First-principles data

## rhombohedral barium titanium oxide
PBE results
calculated bandgap: 2.35 eV
observed: BaTiO3 (P4mm): band gap = 3.3 eV (n-type)

## D022 titanium trialuminide, under uniaxial strain of -1% in the [110] direction
PBE results
average DOS within approximately ±0.2 eV of the Fermi level: 0.432 states/eV per atom
⟨vF⟩: 4.659 10⁵ m/s
strain energy: 1.489 meV/atom
applied uniaxial stress (σ > 0 for tension): -2.675 GPa

## trigonal Rb2Sb2Al2O7 [P-3m1]
rev-vdW-DF2 results
electron effective mass m*: 0.74 mₑ

## TiTaCN [P4/mmm]
PBEsol results
calculated density: 10.35 g/cm3
avg. NN distance rNN: 2.159 Å
a-axis lattice constant: 3.078 Å
c lattice constant: 4.317 Å
Ti-site bond length averaged over the 6 nearest neighbours: 2.171 Å

## tetragonal TiIrAl [I4mm]
PBEsol results
remark: without LO-TO splitting
highest optical phonon frequency at Γ: 373 cm-1

## palladium
r2SCAN results
average DOS within approximately ±0.2 eV of the Fermi level: 2.061 states/eV per atom
⟨vF⟩: 2.900 10⁵ m/s

## anti-CdCl2-type cesium monoxide, at p = 3 GPa
PBEsol results
(V − V0)/V0: -17.15 %

## wurtzite BeS [P63mc]
PET-OMAD-S (machine-learned potential) results
remark: without LO-TO splitting
highest optical phonon frequency at Γ: 612 cm-1

## half-Heusler ScAuSn [F-43m], at p = 1 GPa
PBEsol results
remark: without LO-TO splitting
highest optical phonon frequency at Γ: 212 cm-1

## fluorite-type barium fluoride, (111)-plane biaxial strain: -2%
PBEsol results
average volume per atom: 19.1 A^3/atom
observed: unstrained BaF2 (Fm-3m): volume = 19.86 Å³/atom (diffraction)

## tetragonal TiTaMoAl5 [P4/mmm]
PBEsol results
bulk elastic modulus: 138 GPa

## GaAl2As3 [Imm2]
PET-OMAD-S (machine-learned potential) results
mean phonon thermal conductivity κph at a temperature of 300 K: 35.20 W/m-K
κl,avg (300 K, no isotope scattering): 35.53 W/m-K

## trigonal YScAlN3 [P3m1], (0001)-plane biaxial strain: -2%
PW91 results
calculated direct band gap: 1.491 eV

## trigonal TaSi2C3 [P3m1]
PBEsol results
bulk elastic modulus: 214 GPa

## tetragonal NbIr2Al [P4/mmm]
PBEsol results
Debye temperature from elastic constants: 422.1 K

## MgZnO2 [P-4m2], +2% biaxial strain in the (100) plane, other dimensions held
SCAN results
directionally averaged hole effective mass (harmonic mean): 0.885 mₑ
strain energy: 8.740 meV/atom
mean in-plane stress (negative in compression): 6.243 GPa